PrIrCl (R-3m) by r2SCAN+rVV10 → rigidity modulus 21 GPa, Young's modulus 55 GPa
Lu2NiMnO6 (P21/c) by r2SCAN+U → rigidity modulus 96 GPa, Young's modulus 248 GPa
Ga<sub>4</sub>Bi<sub>3</sub>As (No. 215) by r2SCAN+rVV10 → rigidity modulus 27 GPa, Young's modulus 69 GPa
Nb<sub>3</sub>SnC (No. 63) by r2SCAN meta-GGA → rigidity modulus 66 GPa, Young's modulus 175 GPa
HfTa<sub>5</sub>C<sub>5</sub> (No. 8) by r2SCAN meta-GGA → rigidity modulus 182 GPa, Young's modulus 446 GPa
PtMo7Se16 (P1) by r2SCAN+rVV10 → rigidity modulus 27 GPa, Young's modulus 68 GPa
η2-CuAl (No. 12) by r2SCAN+rVV10 → rigidity modulus 81 GPa, Young's modulus 200 GPa [lab value: Young's modulus = 155 GPa]
SrV<sub>4</sub>O<sub>10</sub> (No. 2) by r2SCAN+rVV10 → rigidity modulus 48 GPa, Young's modulus 124 GPa
SrAcTl<sub>2</sub> (No. 225) by r2SCAN meta-GGA → rigidity modulus 15 GPa, Young's modulus 41 GPa
Li<sub>18</sub>PtTa<sub>17</sub>O<sub>36</sub> (No. 156) by r2SCAN meta-GGA → rigidity modulus 103 GPa, Young's modulus 256 GPa
Sn<sub>5</sub>W<sub>8</sub>O<sub>22</sub> (No. 176) by r2SCAN+U → rigidity modulus 41 GPa, Young's modulus 104 GPa
Ba2CaAs2 (Cmcm) by r2SCAN+rVV10 → rigidity modulus 17 GPa, Young's modulus 43 GPa
PtC<sub>8</sub>S<sub>4</sub>F<sub>12</sub> (No. 14) by r2SCAN+rVV10 → rigidity modulus 6 GPa, Young's modulus 15 GPa
Zr<sub>6</sub>PtGa (No. 200) by r2SCAN meta-GGA → rigidity modulus 45 GPa, Young's modulus 120 GPa
Ta<sub>16</sub>AgC<sub>8</sub>As<sub>7</sub> (No. 187) by r2SCAN meta-GGA → rigidity modulus 128 GPa, Young's modulus 323 GPa
LuAg<sub>2</sub> (No. 139) by DFT (PBEsol) → rigidity modulus 40 GPa, Young's modulus 106 GPa
Sb<sub>3</sub>AsTe<sub>3</sub> (No. 160) by r2SCAN+rVV10 → rigidity modulus 26 GPa, Young's modulus 64 GPa
NbTc2As (Fm-3m) by r2SCAN meta-GGA → rigidity modulus 50 GPa, Young's modulus 140 GPa
monoclinic CoV<sub>2</sub>O<sub>6</sub> by r2SCAN+U+rVV10 → rigidity modulus 52 GPa, Young's modulus 133 GPa
ZrMnGe (No. 189) by r2SCAN meta-GGA → rigidity modulus 80 GPa, Young's modulus 195 GPa
Gd<sub>4</sub>Mo<sub>4</sub>O<sub>11</sub> (No. 55) by r2SCAN+U → rigidity modulus 59 GPa, Young's modulus 153 GPa
Dy<sub>5</sub>Zn<sub>3</sub> (No. 140) by r2SCAN meta-GGA → rigidity modulus 17 GPa, Young's modulus 47 GPa
LaNiC<sub>2</sub> (No. 38) by r2SCAN meta-GGA → rigidity modulus 83 GPa, Young's modulus 207 GPa
Nb<sub>36</sub>Ga<sub>17</sub>C<sub>18</sub>As (No. 187) by DFT (PBEsol) → rigidity modulus 112 GPa, Young's modulus 281 GPa
NbMnSi (P-62m) by r2SCAN meta-GGA → rigidity modulus 109 GPa, Young's modulus 266 GPa
Sc<sub>6</sub>GeS<sub>3</sub> (No. 11) by r2SCAN meta-GGA → rigidity modulus 45 GPa, Young's modulus 116 GPa
TaMo8 (I4/mmm) by r2SCAN meta-GGA → rigidity modulus 124 GPa, Young's modulus 322 GPa
Mn<sub>15</sub>SnO<sub>4</sub>F<sub>24</sub> (No. 8) by r2SCAN+U → rigidity modulus 32 GPa, Young's modulus 87 GPa
LiTi<sub>4</sub>VO<sub>8</sub> (No. 12) by r2SCAN+U → rigidity modulus 62 GPa, Young's modulus 155 GPa
LuNiO<sub>3</sub> perovskite (No. 14) by r2SCAN+U → rigidity modulus 92 GPa, Young's modulus 239 GPa
In<sub>31</sub>GeN<sub>32</sub> (No. 221) by r2SCAN meta-GGA → rigidity modulus 107 GPa, Young's modulus 270 GPa
Sm2Cu2Tl (Cmmm) by r2SCAN meta-GGA → rigidity modulus 22 GPa, Young's modulus 60 GPa